First-principles data

Ir7Rh3 (C2/m), (010) surface, 7.6 Å film by HSE06 hybrid DFT -> computed energy band gap 0.0 eV
W3Mo2S6Se4 (Cm), sheet, 1 layer by rVV10 -> heat of formation -0.7 eV atom⁻¹
Ta2Pt3S2Se8 (P-1), Nb substituting for Ta, 1 in 4 by rVV10 -> substitution energy E_sub -0.2 eV
AuKRbP (No. 11), Zn_{Au}, site fraction 1/8 by HSE06 hybrid DFT (remark: doubtful: it includes the strain energy of another functional's geometry) -> substitution energy E_sub 1.3 eV
NbTi2ScC4 (No. 74) by mBEEF -> density of states within about 0.4 eV of the Fermi energy 0.157 states/eV per atom
NiPdPtMo (No. 99) by r2SCAN+rVV10 -> volume per atom 14 Å3/atom
AlGa3Sc2N6 (No. 10), neutral V_{Ga} (site 2 of 2), periodic cell with 24 atoms by HSE06 hybrid DFT -> computed largest energy gap near the Fermi level 1.848 eV, computed energy separation between the highest filled and lowest empty states 0.000 eV, net spin magnetisation per cell 3 μB, largest local spin magnetic moment μ_spin 0.353 μB
AlInScY(110) slab (No. 216), 10.0 Å thick by DFT (PBEsol) -> work function 3.5 eV
V2O5 (No. 9), neutral Va_{O} (site 3 of 5), periodic cell with 28 atoms by HSE06 hybrid DFT (remark: doubtful) -> computed largest energy gap near the Fermi level 1.760 eV [observed: V2O5 (phase not stated): optical gap = 2.2 eV (undoped)]
zircon-type CrYO4 by r2SCAN meta-GGA -> volume per atom 13 Å3/atom [observed: volume = 13.17 Å³/atom (diffraction)]
RhV7 (No. 229) by TM -> density of states within about 0.4 eV of the Fermi energy 1.254 states/eV per atom
ordered YPt2In0.5Al0.5, slab model of the (10-10) surface, ~8 Å thick, outermost Pt replaced by Ni by HISS -> computed energy band gap 0.0 eV
ScAgGa (P-62m), (10-10) surface, 19.2 Å film by HSE06 hybrid DFT -> computed energy band gap 0.0 eV
AlCo2Si2 (No. 164), Ru_{Al}, site fraction 1/6 by r2SCAN meta-GGA -> density of states within about 0.4 eV of the Fermi energy 0.350 states/eV per atom, spin polarization around the Fermi energy -7.32 %, net spin magnetisation per cell 3.18 μB, largest local spin magnetic moment μ_spin 1.464 μB
GaCr2C (No. 166) by HSE06 hybrid DFT (remark: doubtful: it includes the strain energy of another functional's geometry) -> heat of formation 0.2 eV atom⁻¹
Ag4SiO4 (P42/n), (001) surface, 7.0 Å film by HSE06 hybrid DFT -> computed lowest direct bandgap 1.397 eV